Computed values

When InSn3 (#139) is calculated with MACE-MPA-0 (machine-learned potential) (remark: doubtful: it relaxed to a cell whose proportions differ from the given one's by over 8%), the cell volume per atom is 27.5 Å³/atom.
We ran PET-OMat-S (machine-learned potential) on Pt2GeSi (Pmn21) and found that its cell volume per atom is 16.1 Å³/atom.
We ran PBE on spinel Mg2SiO4 and found that its cell volume per atom is 9.8 Å³/atom. In the lab, it shows a volume of 9.36 Å³/atom (diffraction).
When hcp Fe (#194) is calculated with SevenNet-l3i5 (machine-learned potential), the cell volume per atom is 10.3 Å³/atom. Measurements on Fe (Im-3m) find a volume of 11.64 Å³/atom (10 K, diffraction).
When ordered ScAl0.5Ga0.5O3 (#146) is calculated with SevenNet-l3i5 (machine-learned potential), the cell volume per atom is 10.7 Å³/atom.
We ran Stillinger-Weber (force field) on Cd3Zn2S3Se2 (P1) and found that its cell volume per atom is 23.8 Å³/atom.
We ran r2SCAN on cubic perovskite BiAlO3 (Pm-3m) and found that its cell volume per atom is 10.6 Å³/atom.
When CrB-type VB (#63) is calculated with PBE, the cell volume per atom is 9.1 Å³/atom. In experiments on it, the volume is 9.43 Å³/atom (diffraction).
When SrCdF4 (#166) is calculated with MACE-MPA-0 (machine-learned potential), the cell volume per atom is 15.4 Å³/atom.
When ZrTaNb4N6 (#8) is calculated with r2SCAN, the cell volume per atom is 11.1 Å³/atom.
When ordered Hg0.5Zn0.5Te (#156) is calculated with PET-MAD-S 1.6 (machine-learned potential), the cell volume per atom is 31.9 Å³/atom.
We ran PET-MAD-S 1.6 (machine-learned potential) on ordered PbTe0.5Se0.5 (#123) and found that its cell volume per atom is 32.5 Å³/atom.
We ran PET-MAD-S 1.6+D3(BJ) (machine-learned potential) on ordered In0.5Ga0.5S0.5Se0.5 (#160) and found that its cell volume per atom is 25.2 Å³/atom.
We ran PET-MAD-S 1.6 (machine-learned potential) on PbHg2Zn3Se6 (#8) and found that its cell volume per atom is 26.8 Å³/atom.
We ran PET-OMAD-S+D3(BJ) (machine-learned potential) on ordered Hf0.5Zr0.5S2 (#12) and found that its cell volume per atom is 20.3 Å³/atom.
When ordered In0.5Ga0.5AlO3 (#146) is calculated with revPBE, the cell volume per atom is 10.3 Å³/atom.